First-principles data

ω-Ti, at a pressure of 12 GPa
functional: r2SCAN meta-GGA
remark: without LO-TO splitting
highest optical phonon frequency at Γ: 256 cm⁻¹

greenockite (CdS)
functional: MS2
V/N: 25.5 A^3/atom
expt.: volume 25.12 Å³/atom (diffraction)